Computed values

| formula | symmetry | method | volume [Å^3/atom] | measured |
|---|---|---|---|---|
| ScPd3Ge2 | C2/m | r²SCAN | 16.8 | - |
| Cs2NiPuO6 | C2/m | r2SCAN+U | 19.3 | - |
| In14Mg20K3 | Pm-3m, #221 | r²SCAN | 25.0 | volume = 25.20 Å³/atom (293 K, diffraction) |
| Ga3Zn3Ti2 | Pmmm, #47 | r²SCAN | 14.7 | - |
| InCu3Ba4 | Pmm2, #25 | r²SCAN | 34.3 | - |
| MnAgAu2 | I-4m2 | r²SCAN | 16.9 | - |
| AuRbCl2 | R-3m, #166 | r2SCAN+rVV10 | 41.2 | - |
| Np2NaF8 | C2/m, #12 | r2SCAN+U | 12.7 | - |
| Pt2HfMg | Cmcm, #63 | r²SCAN | 17.3 | - |
| PuThP2 | R-3m, #166 | r²SCAN | 24.5 | - |
| C10H17AuCuN6O | P-1, #2 | r2SCAN+rVV10 | 10.2 | - |
| MnBi3Na4Se8 | R-3m, #166 | r2SCAN+rVV10 | 25.2 | - |
| Ruddlesden–Popper Ta2CaLi2O7 | Pnma, #62 | r²SCAN | 11.4 | - |
| Sr3Zn2Sn4 | C2/m | r²SCAN | 29.6 | - |
| Rb2PtSe2O6 | C2/m, #12 | r2SCAN+rVV10 | 18.3 | - |
| InAu6Cu | P4/mmm, #123 | r²SCAN | 17.3 | - |
| PdFeO4 | I41md, #109 | r2SCAN+U | 10.3 | - |
| InZn2AgSr | Imm2, #44 | r²SCAN | 22.7 | - |
| CrPd12Cu3 | P4/mmm | r²SCAN | 14.3 | - |
| CuRhLa | Imma, #74 | r²SCAN | 18.3 | - |
| Cs2NbIBr5 | I4mm | r2SCAN+rVV10 | 35.6 | - |
| C8H6Cl2CuN2 | C2/m, #12 | r2SCAN+rVV10 | 10.7 | volume = 11.11 Å³/atom (113 K, diffraction) |
| Fe8As | I4/mmm, #139 | r²SCAN | 12.2 | - |
| In3Pd2IrY3 | P-62m, #189 | r²SCAN | 21.7 | - |